[r2SCAN] Cu2SiS3 (Cmc21): volume per atom = 17.4 A^3/atom
[r2SCAN+rVV10] cubic CaKCl3: volume per atom = 30.0 A^3/atom
[r2SCAN] Sr3BaSbAsO (I4mm): volume per atom = 30.5 A^3/atom
[r2SCAN+U] NaDyTi2O6 (Imm2): volume per atom = 11.0 A^3/atom
[r2SCAN+rVV10] PdCdTeO6 (P-31c): volume per atom = 12.2 A^3/atom
[r2SCAN] iron gallium silicide (Fe6GaSi) (P4/mmm): volume per atom = 11.7 A^3/atom
[r2SCAN] Fe-Co compound Fe3Co5 (Cmmm): volume per atom = 11.3 A^3/atom
[r2SCAN] cesium tantalum bromide (Cs2Ta3Br9) (C2/m): volume per atom = 34.2 A^3/atom
[r2SCAN+rVV10] hafnium zirconium oxide (HfZrO4) (P-1): volume per atom = 11.6 A^3/atom
[r2SCAN] Ca-Mg-Zn compound CaMgZn (Amm2): volume per atom = 23.7 A^3/atom
[r2SCAN] copper indium oxide (Cu6InO8) (Fm-3m): volume per atom = 12.7 A^3/atom
[HSE06] barium chromium oxide (Ba3CrO6) (Cmc21): volume per atom = 20.6 A^3/atom
[r2SCAN] W (P42/mnm), NSP calculation: volume per atom = 16.2 A^3/atom [lab value: W (Im-3m): volume = 15.85 Å³/atom (298 K, diffraction)]
[r2SCAN] Rb5Cs2O2Br3 (I4/mmm): volume per atom = 36.4 A^3/atom
[r2SCAN] manganese tin oxide (MnSn2O6) (P42/mnm): volume per atom = 11.1 A^3/atom
[r2SCAN] PdCr2O6 (Pnnm): volume per atom = 10.2 A^3/atom
[PBEsol] Gd6NiTe2 (P-62m): volume per atom = 26.0 A^3/atom
[r2SCAN] MgAgAs-type SnNiHf: volume per atom = 18.6 A^3/atom [lab value: volume = 18.76 Å³/atom (diffraction)]
[r2SCAN] Na2La(CO3)(PO4) (P21/m): volume per atom = 14.5 A^3/atom
[r2SCAN+rVV10] beta-GaO2H: volume per atom = 7.8 A^3/atom [lab value: GaO2H (Pnma): volume = 8.19 Å³/atom (diffraction)]
[r2SCAN] Si3P4 (I-42m): volume per atom = 19.1 A^3/atom
[r2SCAN] Fe-Ni compound FeNi8 (P-31m): volume per atom = 10.6 A^3/atom
[r2SCAN] magnesium cadmium sulfide (MgCd3S4) (P-43m): volume per atom = 24.7 A^3/atom
[r2SCAN] yttrium scandium sulfide (YScS2) (R-3m): volume per atom = 19.4 A^3/atom